DFT results

Crystal & Space group & Case & Method & Remark & Result & experimental value \\
\hline
PbCa₂BaO & P4/mmm, No. 123 & - & revPBE+D3(BJ) & - & volume 26.6 Å^3/atom & - \\
Si₄Ge₃Sn & P3m1, No. 156 & - & GFN1-xTB (tight binding) & - & density of states within about 0.4 eV of the Fermi energy 0.137 states/eV per atom & - \\
GeBi₃SbTe₇ & P3m1, No. 156 & neutral antisite Bi on the Te sublattice (site 2 of 7), cell size N_atoms = 36 & PBEsol & doubtful & net spin magnetic moment per cell 0.003 μB; largest local spin magnetic moment μ_spin 0.000 μB & - \\
omega-phase Hf & - & (0001) slab, 10.1 Å thick & PBE & - & work function 3.19 eV & Hf (P63/mmc): work function 3.9 eV (commercially pure, 0.2-3% Zr) \\
fcc Cu & - & (001) slab, 14.3 Å thick & r2SCAN+rVV10 & - & work function 4.64 eV & work function 4.59 eV (fcc, single crystal, (001) face) \\
ZrSnTe & P4/nmm & (100) surface, 8.2 Å film & PBE & doubtful & density of states within about 0.2 eV of the Fermi energy 0.357 states/eV per atom & - \\
Nb₅CN₄ & I4/m, No. 87 & - & r²SCAN & - & density of states within about 0.2 eV of the Fermi energy 0.367 states/eV per atom & - \\
SnSi2Ge3 & P3m1 & (11-20) surface, 8.0 Å film, hydrogen-capped & HSE06 & - & calculated band gap 1.75 eV & - \\
SnSiO₄ & Pmn2₁, No. 31 & (100) slab, 5.9 Å thick & PBEsol & - & conduction band minimum below the vacuum level 6.15 eV & - \\
CdSnSb2 & R3m & (11-20) surface, 7.1 Å film & PBE & - & work function 4.74 eV & - \\
ZnAl & R-3m & (11-20) surface, 7.2 Å film & PBE+D3 & doubtful: it includes the strain energy of another functional's geometry & surface energy per unit area 1.16 J/m² & - \\
NbTaAsP & Imm2, No. 44 & substitutional Ti on the Nb site, 11.1% Ti-doped & LDA & - & unit-cell edge length a 3.331 Å; b lattice parameter 3.380 Å; c-axis length 11.39 Å; average nearest-neighbor distance at the 6-coordinate dopant site 2.520 Å; ΔV_atom/V_atom -0.245 % & - \\
PbF2 & Fm-3m & Ba substituting for Pb, 1 in 8 & r²SCAN & - & unit-cell edge length a 5.952 Å; average nearest-neighbor distance at the 8-coordinate dopant site 2.640 Å; ΔV_atom/V_atom 1.678 % & - \\
CdHg3I2Br6 & Pmm2 & - & PBE+D3(BJ) & - & volume 35.2 Å^3/atom & - \\
AlGa₂As₃ & P3m1, No. 156 & neutral Ga-site vacancy (site 1 of 2), vs. pure elements, 24 atoms/cell & revPBE & doubtful: it includes the strain energy of another functional's geometry & formation energy E_f 2.88 eV & - \\
AlAgTe₂ & Pm, No. 6 & substitutional Cd on the Ag site (site 2 of 4), on 1 of 8 sublattice sites & r²SCAN & - & density of states within about 0.4 eV of the Fermi energy 0.404 states/eV per atom & - \\
GaInP₂ & P3m1, No. 156 & - & MACE-MPA-0 (machine-learned potential) & - & volume 23.7 Å^3/atom & - \\
arsenopyrite (FeAsS) & - & - & PBEsol & - & unit-cell edge length a 5.656 Å; b lattice parameter 5.587 Å; c-axis length 5.678 Å & a = 5.761, b = 5.684, c = 5.767 Å (single crystal, 298 K, single-crystal X-ray diffraction, on the paper's own axes) \\
MoWTaS₆ & Cm, No. 8 & two-dimensional structure, 2 ML & LDA & - & density of states within about 0.2 eV of the Fermi energy 0.318 states/eV per atom & - \\
Mo2Ta2S7Se & P3m1 & Cl substituting for S (site 7 of 7), 1 in 21 & r²SCAN & doubtful & density of states within about 0.4 eV of the Fermi energy 0.290 states/eV per atom & - \\
hexagonal close-packed Ti & - & (0001) slab, 18.6 Å thick & PW91 & - & density of states within about 0.2 eV of the Fermi energy 1.404 states/eV per atom & - \\
KBi2 & Fd-3m & - & r²SCAN & doubtful: the k-mesh, or the interpolation on it, may be too coarse & unit-cell edge length a 9.498 Å; mass density 7.087 g cm⁻³; average nearest-neighbor distance 3.551 Å; Bi–neighbour distance averaged over the 6 closest atoms 3.358 Å & a = 9.501 Å (C15) \\
ZrGeO4 & P21/c & - & GW (G0W0@PBE) & - & calculated band gap 4.55 eV & - \\
GeSi₂N₄ & P2₁/m, No. 11 & (010) slab, 7.4 Å thick & r²SCAN & doubtful: it includes the strain energy of another functional's geometry & surface energy per unit area 2.75 J/m² & - \\